First-principles data

Ba$_2$MgAgAl$_4$ (C2/m) by BEEF-vdW => average volume per atom 28.6 Å³ per atom
ordered Sr$_{0.5}$Ca$_{0.5}$Si$_2$ (I$\bar{4}$m2), (100) facet, 4.3 Å film by HSE03+SOC (remark: doubtful: it includes the strain energy of another functional's geometry) => surface energy 0.87 J/m^2
La2RuIr3 (P63/mmc) by r²SCAN-L => density of states within about 0.4 eV of the Fermi energy 0.783 states/eV per atom
CsThS2F (P21/m), (010) surface, 4.2 Å film by HSE06 => computed band gap 3.63 eV
CuPtF$_6$ (P$\bar{1}$), point defect Ga$_\text{Cu}$ (site 1 of 2), 1 in 6 by PBEsol => computed largest E$_g$ near the Fermi energy 1.028 eV, computed E$_{LUMO}$ − E$_{HOMO}$ 0.000 eV
FeCo$_3$ (I4/mmm), (100) facet, 8.7 Å film by MEAM (force field) => surface energy 2.28 J/m^2
SrMgCu$_2$Zn$_2$ (P$\bar{3}$m1), (11$\bar{2}$0) facet, 8.6 Å film by r²SCAN => work function Φ 3.54 eV
ordered Ba$_{0.5}$Sr$_{0.5}$Au$_2$, (100)-oriented film, about 7 Å thick ({11-20} on the underlying hexagonal axes), with Ag for the outermost Au by HSE06 => work function Φ 3.18 eV
Ba$_3$Au$_4$Al$_4$ (I$\bar{4}$2m), point defect Au$_\text{i}^{0}$, 33-atom cell, from the pure elements by PBEsol => defect formation enthalpy ΔH$_f$ 0.44 eV
Ca$_2$PtAu (P4/mmm), (110) facet, 12.4 Å film by r²SCAN => computed band gap 0.00 eV
YbAl3 (Pm-3m) by PBEsol => computed band gap 0.00 eV; vs experimental value: band gap = 0 eV (a metal, no gap)
Ta$_6$MnAl$_6$ (R$\bar{3}$m), point defect W$_\text{Ta}$ (14-fold site), 1 in 24 by EV93 (remark: not the ground state) => density of states within about 0.4 eV of the Fermi energy 0.618 states/eV per atom, spin polarization near the Fermi level -13.77 %, net spin magnetic moment per cell 9.759 μB, largest atomic spin magnetic moment 2.482 μB